Calculated properties

compound; space group; case; experiment; theory; remark; result
baddeleyite-type hafnium oxide; -; -; volume = 11.53 Å³/atom (diffraction); SevenNet-0 (machine-learned potential); -; volume per atom 11.6 Å³/atom
ScAlBr₅Cl; #1; -; -; DFT-PBE; -; "hole effective mass mh* harmonically averaged over directions 0.794 m₀; mixing energy relative to ScAlCl₆ and ScAlBr₆ in the R-3 structure 4.796 meV per atom"
MgZnO2; P-6m2; (11-20) surface, 8.8 Å film; -; DFT (LDA); -; surface energy 1.52 J/m²
PdPtSn₈; #21; -; -; DFT-PBEsol; -; volume per atom 23.5 Å³/atom
Hg₃SeTe₂ (11-20); #156; 4.5 Å thick; -; DFT-PBE; doubtful: it includes the strain energy of another functional's geometry; surface energy 0.12 J/m²
BaSb₂O₆ (barium antimonate); #162; (11-20)-oriented surface, 5.4 Å thick; -; DFT-r2SCAN; -; E_vac − E_VBM 6.46 eV
HfTi3N4; C2/m; -; -; DFT-PBEsol; -; DOS within ~0.4 eV of EF 0.397 states/eV per atom
PdCu3; P4/mmm; under -2% of biaxial strain in the (001) plane; unstrained PdCu3 (P4/mmm): a = 3.697, c = 3.659 Å (diffraction); DFT-PBEsol; -; "lattice parameter a 3.583 Å; lattice parameter c 3.756 Å"
HgCdSe₂; -; (11-20) surface slab, ≈9 Å thick, Se → S substitution at the outermost Se sites; -; r2SCAN+D3(BJ); -; electron affinity χ 4.54 eV
body-centered tetragonal zinc oxide (110); -; 9.8 Å thick; -; DFT-PBEsol; -; surface energy 1.02 J/m²
InGa₃As₃Bi; #38; -; -; DFT-PBEsol; -; "lattice parameter a 4.181 Å; length of lattice vector b 8.399 Å; lattice parameter c 11.91 Å; D_calc 6.017 g/cm^3; average nearest-neighbor distance ⟨dNN⟩ 2.503 Å; average distance from Bi to its 4 nearest neighbors 2.683 Å"
Ni₂Al₅ (11-20); #166; 4.2 Å thick; -; revPBE; -; E_vac − EF 4.08 eV
MnSe (manganese selenide); #12; antimony replacing selenium, +2% (11-20) epitaxial strain, dopant fraction 1/18; -; MACE-MPA-0 (machine-learned potential); -; substitution energy E_sub 1.28 eV
TaWS₃Te; #156; chlorine replacing sulfur (site 3 of 3), x_Cl = 16.7%; -; DFT (LDA); doubtful; DOS within ~0.4 eV of EF 0.218 states/eV per atom
LiSc; #123; -; -; DFT-PBE; -; volume per atom 22.3 Å³/atom
Hf2ZrSe6; C2/m; -; -; PBE0@PBE; -; calculated smallest direct gap 1.833 eV
Ge₃Si (11-20); #160; H-terminated 7.9 Å slab; -; DFT-PBE; -; electron affinity χ 3.08 eV
zinc-blende CdS; F-43m; (110) surface, 10.4 Å film; CdS (phase not stated): ionisation energy = 6.7 eV (single crystal, (110) face, 1x1 surface); PW91; -; E_vac − E_VBM 5.99 eV
TaWN₂; #156; neutral tungsten-site vacancy, biaxial ε∥ = -1.2% on (0001), 36 atoms/cell; -; revTPSS; -; DOS within ~0.4 eV of EF 0.224 states/eV per atom
lautite (CuAsS); -; -; -; DFT-PBEsol; -; DOS within ~0.4 eV of EF 0.091 states/eV per atom
CdHgSTe; #156; neutral antisite cadmium on the tellurium sublattice, +0.8% biaxial strain in the (0001) plane of the ordered structure, 36-atom supercell; -; DFT-PBE; -; calculated ε(lowest unoccupied) − ε(highest occupied) 0.023 eV
2H-tungsten disulfide; #194; -; smallest direct gap = 2.0 eV (300 K, A exciton transition energy, exciton binding not added); PBE0@PBE; -; calculated smallest direct gap 2.954 eV
HfTi2; C2/m; (100) surface, 21.2 Å film; -; DFT-PBE; -; "average nearest-neighbor distance ⟨dNN⟩ 2.885 Å; slab thickness d between the centres of the outermost atoms 20.42 Å; shortest interatomic distance 2.807 Å"
TaFeP (001); #62; 10.3 Å thick; -; DFT-PBEsol; doubtful; surface energy 3.33 J/m²
Ni₂ZnGa (110); #123; 4.0 Å thick; -; DFT-PBEsol; -; E_vac − EF 4.72 eV
PtNiGe; I-4m2; -; -; DFT-PBEsol; -; DOS within ~0.4 eV of EF 0.375 states/eV per atom
Co5Pt; P2/m; (001) surface, 18.4 Å film; -; DFT-PBEsol; -; "DOS within ~0.2 eV of EF 1.058 states/eV per atom; spin polarization near the Fermi level -68.70 %; largest local magnetic moment (spin contribution) 1.921 μB"
CuNi₂I₆; #12; 2D sheet, 1L; -; r2SCAN+rVV10; not the ground state; net magnetization 0.45 μB/atom
SnGeO₄; -; (001) surface slab, film thickness ca. 8 Å, Miller indices {101} referred to the underlying tetragonal lattice; -; DFT-PBE; -; E_vac − E_VBM 7.26 eV
HgZn5S5Te; P3m1; neutral S vacancy (site 5 of 5), 36-atom cell, from the pure elements; -; DFT-PBE; doubtful; E_f 1.59 eV
Na₂SeO₄ (sodium selenate); #70; -; -; DFT-PBE; -; average electron effective mass 0.55 m₀
RuNi₂AgAl₄; #166; -; -; PBE+D2; -; DOS within ~0.4 eV of EF 0.303 states/eV per atom